First-principles data

| Compound | Symmetry | System | Functional | Remark | Result | measured |
|---|---|---|---|---|---|---|
| MoTe<sub>2</sub>O<sub>7</sub> | Pmn2<sub>1</sub> | - | r2SCAN, of the electrons alone, at long wavelengths | - | refractive index 2.116; birefringence 0.108 | - |
| NaZr<sub>5</sub>N<sub>7</sub> | Cmcm | - | DFT-HSE06 | - | calculated least direct gap 0.79 eV; calculated band gap with spin-orbit coupling 0.79 eV | - |
| Zr<sub>2</sub>TiNi<sub>2</sub> | Pnnm | - | DFT-r2SCAN | - | shear modulus 41 GPa; Young's modulus 112 GPa | - |
| TiSn<sub>2</sub>O<sub>4</sub> | P4<sub>2</sub>/mbc | - | DFT-HSE06 | - | formation energy -2.06 eV/atom | - |
| LaAg3Sb2S6 | R3 | (10-11) surface | r2SCAN+rVV10 | may be polar | surface energy 0.60 J/m2 | - |
| CdBeSe<sub>2</sub> | I-42d | - | DFT-HSE06 | - | calculated band gap 2.78 eV | - |
| PdF2 | P21/c | - | DFT-HSE06 | - | volume 16.2 Å³/atom | PdF2 (P42/mnm): volume 13.87 Å³/atom (diffraction) |
| K<sub>2</sub>VO(P<sub>2</sub>O<sub>7</sub>) | P4bm | - | r2SCAN+U | - | formation energy -2.57 eV/atom | - |
| Li2MgGeTe4 | Pmn21 | - | DFT-r2SCAN | - | magnetic moment 0.00 μB/atom | - |
| Mo<sub>6</sub>Zn<sub>3</sub>GaN<sub>2</sub> | R32 | - | DFT-r2SCAN | - | shear modulus 102 GPa; Young's modulus 268 GPa | - |
| Na2HfTe3 | C2/m | - | G0W0@r2SCAN (with r2SCAN's spin-orbit coupling added) | - | calculated least direct gap by G0W0 with spin-orbit coupling 2.03 eV; calculated excess of the least direct gap over the band gap by G0W0 with spin-orbit coupling 0.37 eV | - |
| Mg2FeTi3N6 | C2/m | (30-1) surface, slab: large | RPBE | - | adsorption energy of H by RPBE -0.48 eV; adsorption energy of OH by RPBE 0.07 eV; adsorption energy of H less that of OH by RPBE -0.54 eV | - |
| Ti<sub>2</sub>HgO | R-3m | - | DFT-r2SCAN | - | cohesive energy 4.54 eV/atom; states at Fermi level 0.385 per eV per atom | - |
| TlO(OH) | Cmc2<sub>1</sub> | (010) surface plane | r2SCAN+rVV10 | - | ionization potential 6.27 eV | - |
| NdNiGe | I4<sub>1</sub>md | - | DFT-PBEsol | - | shear modulus 38 GPa; Young's modulus 102 GPa | - |
| ThUO4 | P4/mmm | - | DFT-r2SCAN | - | magnetic moment 0.00 μB/atom | - |